First-principles data

## GaTi2Nb3O13 (P2/m)
DFT (r2SCAN) results
calculated density: 4.44 g/cc
energy above the convex hull of competing phases: 32 meV/atom
cohesive energy: 6.49 eV per atom

## K2BiSbTe4 (R-3m)
r2SCAN+rVV10 results
shear modulus: 18 GPa
E-modulus: 45 GPa

## Sr3V2O8 (R-3m)
DFT (r2SCAN) results
depth of the in-gap state of the self-trapped hole: 2.27 eV
EST (hole): 0.82 eV

## Ca4Bi2Se (Fd-3m)
hybrid DFT (HSE06) results
calculated Eg (direct): 0.72 eV
calculated band gap with SOC: 0.33 eV

## ZrW3Zn (P4/nmm), (001) face
DFT (r2SCAN) results
work function Φ: 3.91 eV

## LiInSe2 (P-4m2)
hybrid DFT (HSE06) results
calculated Eg (direct): 2.20 eV
calculated band gap with SOC: 2.06 eV
experiment: LiInSe2 (Pna21): band gap = 2.8 eV (295 K, optical absorption), band gap = 2.86 eV

## IrPt3Sn4 (P-3m1)
DFT (r2SCAN) results
calculated E_gap: 0.00 eV

## Sr3SnSeS3 (Pm-3m)
hybrid DFT (HSE06) results
calculated Eg (direct): 1.04 eV
calculated band gap with SOC: 0.71 eV

## YAM (Y4Al2O9)
hybrid DFT (HSE06) results
calculated E_gap: 6.03 eV

## Y4Ge2N (I4/mmm)
DFT (r2SCAN) results
shear modulus: 53 GPa
E-modulus: 132 GPa

## LiBeSb (P63mc)
hybrid DFT (HSE06) results
calculated E_gap: 1.33 eV

## Ac3Ni4Rh2B6C3 (I4/mmm), (114) face, treated as non-magnetic
DFT (r2SCAN) results
surface energy γ: 1.32 J/m2